DFT results

compound & symmetry & system & functional & remark & result & experiment \\
\hline
RhPtAgAl & F-43m & at 15 GPa & DFT (PBEsol) & - & density of states within about 0.2 eV of the Fermi level 0.587 states/eV per atom; mean Fermi velocity 4.362 10⁵ m/s & - \\
La$_4$PtO$_8$ & Cmmm & on the lattice of La4NiO8 & GW (G₀W₀@r²SCAN) & - & calculated band gap 2.61 eV & - \\
YNbSe$_4$ & I4$_1$/a & at 4 GPa & hybrid DFT (HSE06) & - & lattice constant a 6.454 Å; lattice constant c 14.21 Å; density 5.583 g/cm³; mean distance to the nearest neighbour 2.475 Å; shortest distance from Nb to its first shell of neighbours 2.392 Å; longest distance from Nb to its first shell of neighbours 2.392 Å & - \\
Na2FeGeS4 & C2 & spins 120° spiral & hybrid DFT (HSE06) & - & net magnetic moment 0.00 μB/atom & - \\
tungsten tetrabromide oxide & I4 & - & DFT (r2SCAN) & doubtful: it includes the strain energy of another functional's geometry & formation energy -1.13 eV/atom & formation enthalpy -130.1 kcal/mol (298 K) \\
TlCrO2Cl2 & Pmm2 & spins ferromagnetic & rVV10 & - & net magnetic moment 0.50 μB/atom & - \\
Pb6S5Se & C2/m & +1.6% uniaxial strain along [100], other dimensions held & DFT (r2SCAN) & - & energy relative to the unstrained cell 1.968 meV/atom; uniaxial stress, positive in tension 1.489 GPa & - \\
Y$_2$Ni$_2$Sn & Immm & - & DFT (LDA) & - & density of states within about 0.2 eV of the Fermi level 0.736 states/eV per atom & - \\
Cu$_3$In$_2$ & P$\bar{3}$m1 & - & BEEF-vdW & - & density of states within about 0.2 eV of the Fermi level 0.243 states/eV per atom & - \\
FePt$_3$Co$_8$ & P2/m & - & DFT (PBEsol) & - & net magnetic moment 1.46 μB/atom & - \\
Sr$_2$Rh$_4$NiP$_3$ & P$\bar{4}$m2 & - & PBEsol+DMFT & - & largest lasting moment of a d shell in the paramagnet 0.229 μB; largest instantaneous moment of a d shell 1.187 μB; mass enhancement of the quasiparticles 1.336 & - \\
Sr3Bi2Se4Te2 & R-3m & - & optB88-vdW & - & volume 32.2 Å³/atom & - \\
LaGeBi2 & P4/mmm & - & r²SCAN+rVV10 & - & volume 28.0 Å³/atom & - \\
Sc3ZrNi2 & P4/mmm & - & hybrid DFT (HSE06) & - & formation energy -0.31 eV/atom & - \\
SrLi6F8 & R-3 & - & DFT (PBEsol) & - & calculated band gap 7.41 eV & - \\
KAu$_2$P & I$\bar{4}$2d & - & DFT (r2SCAN) & - & lattice constant a 5.795 Å; lattice constant c 14.57 Å; density 6.300 g/cm³; mean distance to the nearest neighbour 2.645 Å; shortest distance from K to its first shell of neighbours 3.579 Å; longest distance from K to its first shell of neighbours 4.097 Å & - \\
C$_{14}$H$_{14}$N$_4$O$_4$ & P$\bar{1}$ & at 4 GPa & HSE06+D3(BJ) & - & calculated band gap 3.04 eV & - \\
ordered Cd$_{0.125}$Hg$_{0.375}$Zn$_{0.5}$Se & P3m1 & - & SevenNet-0 (machine-learned potential) & - & shear modulus (Hill average) 14.15 GPa; Young's modulus (Hill average) 38.65 GPa; elastic constant C11 66.23 GPa; elastic constant C12 39.69 GPa; elastic constant C13 33.93 GPa; elastic constant C33 83.09 GPa & - \\
CaBiSbB$_2$O$_7$ & R3 & - & TASK & - & calculated band gap 3.82 eV & - \\
Hf2NbSe2Te4 & P3m1 & +4.5% biaxial strain in the (0001) plane & r²SCAN+D3(BJ) & - & density of states within about 0.2 eV of the Fermi level 0.392 states/eV per atom; energy relative to the unstrained cell 34.55 meV/atom; mean in-plane stress, positive in tension 4.376 GPa & - \\
caesium silver bismuth chloride & I4/mmm & - & PET-MAD-S 1.6+D3(BJ) (machine-learned potential) & - & volume 31.0 Å³/atom & Cs2AgBiCl6 (Fm-3m): volume 31.43 Å³/atom (293 K, diffraction) \\
Sc$_2$Al$_3$BN$_6$ & R3 & +1% biaxial strain in the (0001) plane & hybrid DFT (HSE06) & doubtful & hole mass (harmonic mean over directions) 2.576 m_e & - \\
Mn$_3$Mg$_3$Se$_2$Te$_4$ & Cm & - & SevenNet-l3i5 (machine-learned potential) & - & shear modulus (Hill average) 12.04 GPa; Young's modulus (Hill average) 32.66 GPa; Poisson's ratio (Hill average) 0.356; longitudinal speed of sound in a polycrystal 3.635 km/s; transverse speed of sound in a polycrystal 1.719 km/s; elastic Debye temperature 183.8 K & - \\
stannite Ag$_2$ZnSiSe$_4$ & I$\bar{4}$2m & -1.5% biaxial strain in the (001) plane, other dimensions held & SCAN & - & calculated band gap 0.82 eV & - \\
CoCu$_2$ & P$\bar{3}$m1 & +3% biaxial strain in the (0001) plane & DFT (PBEsol) & - & net magnetic moment 0.51 μB/atom & - \\
Ca$_2$YSe$_3$ & P$\bar{3}$m1 & on the lattice of Ca2YS3 & DFT (LDA) & - & density of states within about 0.2 eV of the Fermi level 0.212 states/eV per atom & - \\
In$_3$Al$_2$P$_2$N$_2$As & Pm & - & DFT (PBEsol) & - & volume 19.3 Å³/atom & - \\
KErO$_2$ & R$\bar{3}$m & +1.6% uniaxial strain along [0001] & DFT (PBEsol) & doubtful: the cells may be in different spin or electronic states, so their differences needn't come from the stated change & largest spin moment on one atom 2.812 μB; energy relative to the unstrained cell 14.28 meV/atom; uniaxial stress, positive in tension 2.202 GPa & - \\
SnGe$_2$SeTe$_2$ & Cm & +1.5% uniaxial strain along [010], other dimensions held & DFT (PBEsol) & doubtful: the gap is so narrow that the bands may be inverted & hole mass (harmonic mean over directions) 0.163 m_e & - \\
ordered PbS$_{0.4}$Se$_{0.4}$Te$_{0.2}$ & C2/m & -0.75% uniaxial strain along [010] & evGW0@r²SCAN & - & calculated smallest direct gap 0.751 eV & - \\
ZnRhTe & F-43m & - & PBEsol+DMFT & - & largest lasting moment of a d shell in the paramagnet 0.050 μB; largest instantaneous moment of a d shell 1.064 μB; mass enhancement of the quasiparticles 1.078 & - \\
PdCu & P4/mmm & on the lattice of AuCu & DFT (PBEsol) & - & density of states within about 0.2 eV of the Fermi level 0.678 states/eV per atom; mean Fermi velocity 4.677 10⁵ m/s & - \\